## GaLiGeSe4 in I-4
r²SCAN+rVV10 results
average volume per atom: 24 A^3/atom

## Ga in Imma
r2SCAN meta-GGA results
average volume per atom: 19 A^3/atom
experimental value: Ga (Cmcm): volume = 18.63 Å³/atom (220 K, diffraction)

## Cu4KS3 in P4/mmm
r2SCAN meta-GGA results
average volume per atom: 17 A^3/atom

## α-MoB2 in P6/mmm
DFT (PBEsol) results
average volume per atom: 9 A^3/atom
experimental value: volume = 8.14 Å³/atom (diffraction)

## PtRbAs in P213
r2SCAN meta-GGA results
average volume per atom: 26 A^3/atom

## LiCrSe2 in Pnnm
r2SCAN meta-GGA results
average volume per atom: 18 A^3/atom

## InPtSr in Pnma
r2SCAN meta-GGA results
average volume per atom: 24 A^3/atom

## Y2IrH2 in I4/mmm
r2SCAN meta-GGA results
average volume per atom: 15 A^3/atom